Simulation summary

| Compound | Space group | System | Theory | Remark | Volume [Å³ per atom] | experiment |
|---|---|---|---|---|---|---|
| Mo$_{2}$Zr$_{3}$C$_{2}$N$_{3}$ | R3m, rhombohedral | external pressure of 5 GPa | BEEF-vdW | - | 11.6 | - |
| Sn$_{3}$Cu$_{3}$Pd$_{4}$Ni$_{2}$ | P3m1, trigonal | external pressure of 2 GPa | PBEsol | - | 14.3 | - |
| Sb | Pm-3m | - | LDA | - | 28.9 | volume 31.55 Å³/atom (diffraction) |
| L12 Pt$_{3}$Cr | Pm$\bar{3}$m, cubic | - | MACE-MPA-0 (machine-learned potential) | - | 15.1 | volume 14.52 Å³/atom (diffraction) |
| NpSbTe | P4/nmm, tetragonal | - | LDA | - | 25.8 | - |
| La$_{2}$Cs$_{2}$TeSe$_{3}$ | P3m1, trigonal | +1% (11$\bar{2}$0) biaxial strain | PBEsol | - | 36.8 | - |
| Rh$_{2}$RuHf$_{3}$ | P4/mmm, tetragonal | external pressure of 8 GPa | PBEsol | - | 16.1 | - |
| PdCo$_{3}$ | Pmmn, orthorhombic | - | PBEsol | - | 11.6 | - |
| ZrCdO$_{3}$ | Pnma, orthorhombic | external pressure of 5 GPa | vdW-DF2 | - | 13.2 | - |
| AuAgCe$_{2}$Ge$_{2}$ | P3m1, trigonal | - | MACE-MPA-0 (machine-learned potential) | - | 22.8 | - |
| monoclinic KAuCl4 | P21/c | - | r²SCAN | - | 28.4 | volume 27.61 Å³/atom (diffraction) |
| Cu2Sb-type AlMnGe | P4/nmm, tetragonal | uniaxial strain ∥ [100]: +0.5% | r²SCAN | doubtful | 14.9 | unstrained AlMnGe (P4/nmm): volume 15.15 Å³/atom (diffraction) |